{"compound": "NaBiO2", "space_group": "C2/c", "system": "+1.5% uniaxial strain along [001]", "method": "PBE+D4", "volume [Å³ per atom]": 16, "measured": "unstrained NaBiO2 (C2/c): volume 15.60 Å³/atom (diffraction)"}
{"compound": "MoSi2", "space_group": "Fm-3m", "method": "DFT-PBE", "volume [Å³ per atom]": 17, "measured": "MoSi2 (I4/mmm): volume 13.42 Å³/atom (diffraction)"}
{"compound": "hafnium zirconate (HfZrO4)", "space_group": "P-4m2, tetragonal", "method": "DFT-PBEsol", "volume [Å³ per atom]": 11}
{"compound": "Mg2HgZnO4", "space_group": "P4/mmm, tetragonal", "system": "+1.5% biaxial strain in the (100) plane", "method": "DFT-PBEsol", "volume [Å³ per atom]": 11}
{"compound": "Si4GeSn3", "space_group": "P2", "system": "+3% uniaxial strain along [010]", "method": "DFT-PBEsol", "volume [Å³ per atom]": 26}
{"compound": "In2GaAlO6", "space_group": "R3, rhombohedral", "method": "SevenNet-0 (machine-learned potential)", "volume [Å³ per atom]": 11}
{"compound": "BaPbZr2O6", "space_group": "Amm2", "method": "DFT-PBE", "volume [Å³ per atom]": 15}
{"compound": "Zn4SSeTe2", "space_group": "Cm", "method": "PET-OMat-S (machine-learned potential)", "volume [Å³ per atom]": 26}
{"compound": "InAlN2", "space_group": "P3m1, trigonal", "system": "+1.5% biaxial strain in the (0001) plane", "method": "DFT-PBEsol", "volume [Å³ per atom]": 13}
{"compound": "LaLuAl2O6", "space_group": "R32", "system": "+1.2% biaxial strain in the (0001) plane", "method": "DFT-PBEsol", "volume [Å³ per atom]": 11}
{"compound": "YCo5", "space_group": "P6/mmm", "method": "DFT-PBEsol", "volume [Å³ per atom]": 13, "measured": "volume 13.88 Å³/atom (diffraction)"}
{"compound": "HfSi3O8", "space_group": "Fmm2, orthorhombic", "method": "SevenNet-l3i5 (machine-learned potential)", "volume [Å³ per atom]": 21}
{"compound": "MgZnCl4", "space_group": "P-4m2, tetragonal", "method": "DFT (LDA)", "volume [Å³ per atom]": 22}
{"compound": "Sn2ZrTiO6", "space_group": "Pmm2, orthorhombic", "method": "DFT-PBE", "volume [Å³ per atom]": 14}
{"compound": "galena (lead monosulfide)", "space_group": "Fm-3m, cubic", "method": "DFT (LDA)", "volume [Å³ per atom]": 25, "measured": "volume 26.15 Å³/atom (diffraction)"}
{"compound": "Ba3Al2Si2", "space_group": "Immm, orthorhombic", "method": "PET-MAD-S 1.6 (machine-learned potential)", "volume [Å³ per atom]": 31, "measured": "volume 29.86 Å³/atom (diffraction)"}